Calculated properties

GGA-PBEsol run on ordered PdGe0.25Si0.75 in Pm, No. 6 (remark: doubtful: it includes the strain energy of another functional's geometry) finished: heat of formation = -0.57 eV/atom
GGA-PBEsol run on indium gallium antimonide (InGa2Sb3) in I-4m2, No. 119, (100) plane strained biaxially by +1.2% finished: min. optical phonon freq. at Γ (imag. as negative) = 40.07 cm⁻¹
r²SCAN run on ordered W0.5Mo0.5 in Cmmm, No. 65 finished: V/N = 15.8 Å³ per atom
GGA-PBEsol run on ordered In0.875Ga0.125As0.75Sb0.25 in Pm, No. 6, (100) plane strained biaxially by -0.8% finished: longest As–neighbour distance in the first coordination sphere = 2.679 angstrom, strain perpendicular to the (100) plane = 0.616 %
LDA run on wurtzite CdS in P63mc, No. 186 finished: crystal density = 4.985 g/cc, ⟨dNN⟩ = 2.499 angstrom, lattice parameter a = 4.086 angstrom, c = 6.659 angstrom, ⟨d⟩ from the S site to its 4 NNs = 2.500 angstrom; vs experimental value: density = 4.8 g/cm³ (Ag-activated scintillator), a = 4.14 Å
MEAM (force field) run on intermetallic MnFe2Co in P3m1, No. 156 finished: min. optical phonon freq. at Γ (imag. as negative) = 89.22 cm⁻¹
GGA-PBE run on Y2ScNbO7 in Cm, +1.2% biaxial strain in the (010) plane finished: total energy per atom referenced to zero strain = 2.168 meV per atom, average in-plane normal stress (+ tensile, − compressive) = 1.909 GPa
r²SCAN run on ordered Mg0.4Zn0.6O in R-3m, No. 166, at 6 GPa finished: reciprocal of the direction-averaged inverse hole effective mass = 1.232 m_e
r²SCAN run on indium aluminum nitride (In5AlN6) in P-4m2, No. 115 (remark: doubtful) finished: heat of formation = -0.33 eV/atom
rev-vdW-DF2 run on alpha-PbO in P4/nmm, +2.25% biaxial strain in the (001) plane finished: strain perpendicular to the (001) plane = -3.668 %
revPBE run on gold yttrium telluride (AuYTe2) in P3m1, No. 156, in the AuBiTe2 lattice finished: computed smallest direct gap = 0.356 eV
RPBE run on tantalum niobium selenide (TaNbSe3) in P21/m, No. 11 (remark: doubtful: it includes the strain energy of another functional's geometry) finished: heat of formation = -0.71 eV/atom
HSE run on ordered W0.75Mo0.25Se1.5Te0.5 in P3m1, No. 156 finished: computed energy band gap = 1.05 eV
PBE+D3(BJ) run on WZrS3Se in P3m1, No. 156, in the WMoS3Se lattice (remark: doubtful) finished: average DOS within approximately ±0.2 eV of the Fermi level = 0.225 states/eV per atom
AM05 run on vanadium oxide (VO2) in P42/mnm, No. 136, in the NbO2 lattice finished: average DOS within approximately ±0.2 eV of the Fermi level = 0.701 states/eV per atom, electron spin polarization in an energy window around EF = 99.11 %, maximum site-projected spin moment = 1.097 Bohr magnetons
GGA-PBEsol run on TiSiO4 in Cmmm, No. 65 finished: CBM effective mass = 0.80 m_e
GGA-PBEsol run on MnTe in P63/mmc, +2% uniaxial strain along [11-20] (remark: not the ground state; doubtful) finished: magnetization M = 1.86 Bohr magnetons per atom
PBE0@PBE run on B1 MgO, under biaxial strain of +2.4% in the (001) plane, other dimensions fixed finished: computed smallest direct gap = 6.408 eV; vs experimental value: unstrained MgO (magnesia, Fm-3m): band gap = 7.8 eV
PW91 run on ordered Ge0.25Si0.75 in P3m1, No. 156 finished: computed smallest direct gap = 0.741 eV
RPBE run on barium iron lead oxide (BaFe2PbO6) in P4/mmm, No. 123 finished: magnetization M = 0.72 Bohr magnetons per atom
GW (G₀W₀@PBE) run on cubic perovskite KZnF3 finished: computed smallest direct gap = 8.907 eV
LAK run on InAl2P2As in P3m1, No. 156 finished: computed energy band gap = 1.45 eV
LDA run on intermetallic Li2PbIn in I4/mmm, No. 139 finished: average DOS within approximately ±0.4 eV of the Fermi level = 0.384 states/eV per atom
LDA run on AlB2N3 in Cm, No. 8, (001) plane strained biaxially by -1.2% finished: CBM effective mass = 0.99 m_e
GGA-PBE run on Nb2TiVS8 in Cm finished: magnetization M = 0.10 Bohr magnetons per atom
PET-MAD-S 1.6 (machine-learned potential) run on ordered CoGa0.5Al0.5 in P4/mmm, No. 123, under biaxial strain of +2% in the (110) plane, other dimensions fixed finished: min. optical phonon freq. at Γ (imag. as negative) = 173.5 cm⁻¹
r²SCAN run on CsFeS2 in Immm, +0.5% uniaxial strain along [010] finished: longest S–neighbour distance in the first coordination sphere = 2.239 angstrom, mean lateral strain ε_lat = -0.066 %
PET-OMat-S (machine-learned potential) run on RhCo in Pm finished: heat of formation = 0.07 eV/atom
MACE-MPA-0 (machine-learned potential) run on SiC in Cm, No. 8, uniaxial [010] strain of +0.8% finished: total energy per atom referenced to zero strain = 0.435 meV per atom, σ (uniaxial, tension positive) = 1.596 GPa
GGA-PBE run on cubic SrF2 in Fm-3m, No. 225 finished: mean high-frequency relative permittivity = 2.247, n∞ (orientational average) = 1.499, ne − no = 0.000; vs experimental value: electronic permittivity = 2.07 (fluorite), refractive index = 1.435 (powder, at 589 nm, grain immersion in white light)
PET-MAD-S 1.6 (machine-learned potential) run on indium selenide (InSe), 2D sheet finished: min. optical phonon freq. at Γ (imag. as negative) = 33.59 cm⁻¹
PW91 run on chromium nitride (CrN) in I4/mmm, No. 139, (001) plane strained biaxially by +2.4% finished: maximum site-projected spin moment = 2.069 Bohr magnetons; vs experimental value: unstrained CrN (orthorhombic antiferromagnetic, Pnma): ordered moment = 2.36 μB (for Cr, neutron diffraction)